DFT results

r2SCAN gives In2Al5Sb4As3 (R3m, rhombohedral) a formation energy of -0.35 eV atom⁻¹.
optB88-vdW predicts that CdSnSeTe (P3m1, trigonal) (remark: doubtful: it includes the strain energy of another functional's geometry) has a formation energy of -0.28 eV atom⁻¹.
As measured, Cu3Al (phase not stated) has a formation enthalpy of -16.8 kcal/mol, or -0.182 eV/atom (298 K). LDA predicts that Cu3Al (I4/mmm, tetragonal) has a formation energy of -0.21 eV atom⁻¹.
AM05 predicts that TiWCu (P4/nmm) has a formation energy of -0.12 eV atom⁻¹.
r2SCAN gives CuAsTe (Pmn2_1, orthorhombic) a formation energy of 0.05 eV atom⁻¹.
PET-OMat-S (machine-learned potential) predicts that BaPt2Cd (R-3m, rhombohedral) has a formation energy of -0.55 eV atom⁻¹.
LDA predicts that ZrPdAg (P4/nmm, tetragonal) has a formation energy of -0.39 eV atom⁻¹.
optB88-vdW predicts that Zn2SnGeP4 (I-4, tetragonal) (remark: doubtful: it includes the strain energy of another functional's geometry) has a formation energy of -0.16 eV atom⁻¹.
HSE06 gives Ba2SH2 (I4/mmm) a formation energy of -1.19 eV atom⁻¹.
optB88-vdW gives Mg2PtAg (Pmmm) a formation energy of -0.61 eV atom⁻¹.
In experiments on Pt2Si (I4/mmm), the formation enthalpy is -190 kJ/mol (298.15 K, calorimetry). vdW-DF3-opt1 predicts that Pt2Si (Fm-3m, cubic) has a formation energy of -0.68 eV atom⁻¹.
HSE06 predicts that Y2Zn2Te (P-6m2) has a formation energy of -0.88 eV atom⁻¹.
PBEsol predicts that AuCNS (R3m, rhombohedral) has a formation energy of 0.47 eV atom⁻¹.
PBEsol gives NiRhAl3 (Cmcm, orthorhombic) a formation energy of -0.69 eV atom⁻¹.
PET-OMAD-S (machine-learned potential) gives Ti2CuAl (Amm2) a formation energy of -0.20 eV atom⁻¹.
rev-vdW-DF2 predicts that Sc4HfCu (P4/mmm, tetragonal) (remark: doubtful: it includes the strain energy of another functional's geometry) has a formation energy of -0.08 eV atom⁻¹.
r2SCAN+SOC gives RbMgCuSe2 (Cmme, orthorhombic) a formation energy of -1.09 eV atom⁻¹.
optPBE-vdW gives PtRhCuAl (P42/mmc) a formation energy of -0.62 eV atom⁻¹.
PBEsol gives Li3LuBr6 (R3) a formation energy of -1.78 eV atom⁻¹.
OFR2 predicts that CsBrCl2 (R-3m) has a formation energy of -1.27 eV atom⁻¹.
HSE06 gives Sr3S2Se (P-3m1, trigonal) a formation energy of -2.29 eV atom⁻¹.
HSE06 predicts that Mn6Se4TeS (Cm, monoclinic) (remark: doubtful: it includes the strain energy of another functional's geometry) has a formation energy of -0.98 eV atom⁻¹.
TM gives Y2Ag3AuIn2 (P-4m2, tetragonal) a formation energy of -0.47 eV atom⁻¹.
TPSS predicts that HfTeH2 (R3m, rhombohedral) has a formation energy of -0.57 eV atom⁻¹.
r2SCAN gives WMo2AlN4 (P3m1, trigonal) a formation energy of -0.49 eV atom⁻¹.
PBEsol gives LuInGa2N4 (P3m1, trigonal) a formation energy of -0.60 eV atom⁻¹.
PET-OMat-S (machine-learned potential) predicts that Ti2VC3 (P4/mmm, tetragonal) has a formation energy of -0.74 eV atom⁻¹.
PET-OMat-S (machine-learned potential) gives AgCuZnTiSe4 (I-4, tetragonal) a formation energy of -0.58 eV atom⁻¹.
TM gives NbWSbP (Imm2, orthorhombic) a formation energy of -0.30 eV atom⁻¹.
vdW-DF3-opt1 predicts that CsMg3ZnPAs2 (Pmm2, orthorhombic) has a formation energy of -0.64 eV atom⁻¹.
N12 predicts that Cd3Hg2Te5 (R3m, rhombohedral) has a formation energy of -0.29 eV atom⁻¹.
HSE06 predicts that CuSn3O4 (Pmm2, orthorhombic) (remark: doubtful: it includes the strain energy of another functional's geometry) has a formation energy of -0.96 eV atom⁻¹.